{"formula": "CaNbNO2", "sg": "P4mm", "xc": "PBEsol", "static dielectric constant ε0": 23.2}
{"formula": "InGa₄N₅", "sg": "Imm2", "xc": "HSEsol", "calculated band gap Eg [eV]": 2.12, "measured": "In0.20Ga0.80N (alloy, P63mc): band gap 2.4 eV (film, 298 K, n-type, corrected for Fermi energy using interpolated electron mass, resonant Raman scattering)"}
{"formula": "MoSeTe", "sg": "P-3m1", "xc": "rVV10", "lowest optical-branch frequency at the BZ center (negative for an imaginary mode) [1/cm]": 21.14}
{"formula": "Ti2NiGa", "sg": "P4/mmm", "case": "on the lattice of Sc2NiGa", "xc": "PBEsol", "DOS near EF (about ±0.2 eV) [states/eV per atom]": 1.364, "mean magnitude of the group velocity on the Fermi surface [10⁵ m/s]": 1.742, "electron spin polarization in an energy window around EF [%]": 9.15, "max. atomic spin moment ms [Bohr magnetons]": 0.311, "directionally averaged bare plasma frequency [eV]": 3.135, "ħω_p,ab [eV]": 3.303}
{"formula": "FrLaO₂", "sg": "P6₃/mmc", "xc": "PBEsol", "static dielectric constant ε0": 23.1}
{"formula": "chalcopyrite CdSnP2", "sg": "I-42d", "case": "+4.5% shear strain between [110] and [001]", "xc": "HSE06", "calculated smallest direct gap [eV]": 1.028, "ΔE vs. the undeformed cell [meV/atom]": 7.125, "stress in shear [GPa]": 1.988, "measured": "unstrained CdSnP2 (chalcopyrite, I-42d): band gap 1.17 eV (direct, lowest interband transition A)"}
{"formula": "Sn4PbSe5", "sg": "I4/m", "xc": "LDA", "volume per atom [Å³/atom]": 26.0}
{"formula": "NiAl₄Pb", "sg": "P4/mmm", "xc": "HSE06", "remark": "without LO-TO splitting", "maximum zone-center phonon frequency (no LO-TO splitting) [1/cm]": 315}
{"formula": "K₂Li₂SnSe₄", "sg": "C2/m", "xc": "WC", "volume per atom [Å³/atom]": 24.4}
{"formula": "MgNaAgSnS₄", "sg": "I-4", "xc": "vdW-DF3-opt2", "E_f [eV/atom]": -0.85}
{"formula": "Hf₃Zr₃AuSn", "sg": "R3", "xc": "N12", "E_f [eV/atom]": -0.33}
{"formula": "SnCl₂", "sg": "C2/m", "case": "biaxially strained by +2.4% in the (100) plane", "xc": "r²SCAN+rVV10", "volume per atom [Å³/atom]": 27.2, "measured": "unstrained SnCl2 (Pnma): volume 26.49 Å³/atom (diffraction)"}
{"formula": "Sc₃GaN₄", "sg": "Cmmm", "xc": "r2SCAN", "lowest optical-branch frequency at the BZ center (negative for an imaginary mode) [1/cm]": 91.11}
{"formula": "CsLiTeCl6", "sg": "P312", "xc": "r2SCAN", "ε∞ (isotropic average)": 2.876, "orientationally averaged refractive index in the long-wavelength limit": 1.696, "birefringence n∥ − n⊥ relative to the optic axis": -0.116}
{"formula": "Ga₅PAs₄", "sg": "I-4m2", "case": "lattice fixed to that of In₅PAs₄", "xc": "GFN1-xTB (tight binding)", "remark": "without LO-TO splitting", "maximum zone-center phonon frequency (no LO-TO splitting) [1/cm]": 253}
{"formula": "NbV2S6", "sg": "R-3", "xc": "PBEsol+DMFT", "largest screened d-shell local moment in the paramagnetic phase [Bohr magnetons]": 0.712, "instantaneous d-shell moment (maximum over sites) [Bohr magnetons]": 1.919, "quasiparticle mass enhancement": 1.580}
{"formula": "antiferroelectric KCN", "xc": "r2SCAN", "unit cell dimension a [Å]": 4.200, "lattice parameter b [Å]": 6.082, "c [Å]": 5.302, "calculated density [g/cm^3]": 1.597, "⟨dNN⟩ [Å]": 1.729, "smallest first-neighbour distance of carbon [Å]": 1.169, "measured": "a = 4.187 Å (45 K, time-of-flight neutron powder diffraction, on the paper's own axes); KCN (Fm-3m): density 1.553 g/cm³"}
{"formula": "MgAl₂O₄", "sg": "Imma", "case": "lattice fixed to that of MgGa₂O₄", "xc": "HSE06", "calculated smallest direct gap [eV]": 5.817}
{"formula": "MgPb₄Se₅", "sg": "Immm", "xc": "PET-MAD-S 1.6 (machine-learned potential)", "incompressibility [GPa]": 49}
{"formula": "PdAu2Sn4", "sg": "R-3m", "case": "+1% uniaxial strain along [0001]", "xc": "optB88-vdW", "DOS near EF (about ±0.2 eV) [states/eV per atom]": 0.452, "ΔE vs. the undeformed cell [meV/atom]": 0.207, "uniaxial stress σ (positive in tension) [GPa]": 0.344}
{"formula": "CoGa₂Se₄", "sg": "I-42m", "xc": "r2SCAN", "E_f [eV/atom]": -0.61}
{"formula": "RbNiSe₂", "sg": "I-4m2", "xc": "PET-OMat-S (machine-learned potential)", "incompressibility [GPa]": 34}
{"formula": "Mn₂CoGa", "sg": "F-43m", "xc": "MS2", "remark": "doubtful: the run may have ended in a false, metastable or unconverged electronic or spin state", "DOS near EF (about ±0.2 eV) [states/eV per atom]": 0.286, "mean magnitude of the group velocity on the Fermi surface [10⁵ m/s]": 6.002, "electron spin polarization in an energy window around EF [%]": 68.45, "max. atomic spin moment ms [Bohr magnetons]": 3.554}
{"formula": "Ir₂Ga₃", "sg": "P-3m1", "xc": "r2SCAN", "remark": "without LO-TO splitting", "maximum zone-center phonon frequency (no LO-TO splitting) [1/cm]": 242}